Computed values

YLuTaNbO8 (P2)
functional: mBJ
hole mass (harmonic mean over directions): 2.259 m_e

CdHgSeTe (Pmm2, No. 25), (001) plane strained biaxially by -3%, remaining dimensions unchanged
functional: revPBE+D3(BJ)
energy relative to the unstrained cell: 18.48 meV/atom
mean in-plane stress, positive in tension: -3.345 GPa

face-centered cubic Ag
functional: SCC-DFTB (tight binding)
density of states within about 0.2 eV of the Fermi level: 0.338 states/eV per atom
mean Fermi velocity: 11.65 10⁵ m/s
energy relative to the P63/mmc structure: 2.65 meV/atom

BiAl3O6 (Cm, No. 8)
functional: HSE06@PBE
theoretical band gap: 1.35 eV

DyNbS4 (I-4m2, No. 119), pressurized to 3 GPa
functional: DFT-LDA
remark: doubtful
density of states within about 0.2 eV of the Fermi level: 1.999 states/eV per atom

Ge2N2O (Cc, No. 9), ε_[010] = -0.5%, uniaxial
functional: optB86b-vdW
mean electron mass: 0.31 electron masses

Ti2SiO6 (C2, No. 5), ε_[001] = -2%, uniaxial
functional: r²SCAN
remark: doubtful
mean electron mass: 1.82 electron masses

Ru3CoAl6 (P3m1, No. 156), ε_[1-100] = +0.5%, uniaxial
functional: SevenNet-l3i5 (machine-learned potential)
volume: 15.2 Å³ per atom

CuMnSb (I-4m2, No. 119), ε_[001] = -2%, uniaxial
functional: GGA-PBE
theoretical band gap: 0.00 eV
observed: unstrained CuMnSb (F-43m): band gap 0 eV (a metal, no gap)

Ba2NiCo2O6 (R-3m, No. 166)
functional: r²SCAN
net moment: 0.00 μB per atom

CuBiH4 (Cmmm), at 4 GPa
functional: rev-vdW-DF2
lattice constant a: 6.137 Å
lattice constant b: 6.794 Å
lattice constant c: 3.038 Å
density: 7.251 g/cm³
mean distance to the nearest neighbour: 1.748 Å
shortest distance from Cu to its first shell of neighbours: 1.595 Å

cubic Sc2O3 (Ia-3)
functional: HSEsol
theoretical smallest direct gap: 5.651 eV
observed: band gap 6.0 eV (approximate)